Calculated properties

- NaBO2 [R-3c, rhombohedral]: PBE0 volume per atom 11.0 Å³ per atom [observed: volume = 11.08 Å³/atom (diffraction)]
- CsB3O5 [P212121, orthorhombic]: optB88-vdW volume per atom 13.4 Å³ per atom [observed: volume = 13.35 Å³/atom (diffraction)]